Computed values

We ran GGA-PBEsol on ErZrCo2 (space group Amm2) and found that its magnetic moment is 0.71 μB per atom. When C18H4F4N4S4 (space group P-1) (at 3 GPa) is calculated with HISS, the electron band mass is 1.53 m_e. When BaPdS2 (space group Cmcm) is calculated with r²SCAN, the electron band mass is 0.56 m_e. We ran DD-PBE0 on N (space group P63/mmc) and found that its theoretical smallest valence-to-conduction band gap at the same k-point is 14.57 eV and its median optical excitation energy is 19.57 eV. As measured, N2 (Pa-3) has an optical gap of 8.5 eV (film, 6 K, VUV absorption). We ran BLYP on Tl2SnSeTe (space group P21/m) (remark: doubtful: it includes the strain energy of another functional's geometry) and found that its ΔEf is -0.36 eV atom⁻¹. When CuMn2O4 (space group Fd-3m) (ferromagnetic alignment) is calculated with SOGGA11, the average DOS within approximately ±0.4 eV of the Fermi level is 0.501 states/eV per atom, the degree of spin polarisation around EF is -81.86 % and the largest single-site spin moment (m_max) is 2.351 μ_B. We ran LDA on Cr4Co2CAs (space group P-3m1) and found that its average DOS within approximately ±0.2 eV of the Fermi level is 1.090 states/eV per atom. We ran MACE-MPA-0+D3(BJ) (machine-learned potential) on Ag2SiO3 (space group P212121) (+0.8% [010] uniaxial strain) and found that its average volume per atom is 13.7 Å^3/atom. Experimentally, unstrained Ag2SiO3 (P212121) has a volume of 13.35 Å³/atom (diffraction). We ran GGA-PBEsol on SrPd2In (space group Pmmn) and found that its average DOS within approximately ±0.2 eV of the Fermi level is 0.363 states/eV per atom and its ΔE relative to P63/mmc is 2.93 meV/atom. When ZrRh4Ga3 (space group R-3m) is calculated with GGA-PBEsol, the average DOS within approximately ±0.2 eV of the Fermi level is 0.565 states/eV per atom. We ran LDA on SiH3F (space group P21/c) (+0.75% shear deformation between [001] and [010]) and found that its theoretical VBM–CBM gap is 5.63 eV. We ran AM05 on AuSbO2 (space group R-3m) (biaxially strained by -2% in the (0001) plane) and found that its E(ε) − E(0) is 3.840 meV/atom and its mean in-plane stress σ∥ (positive = tensile) is -1.724 GPa.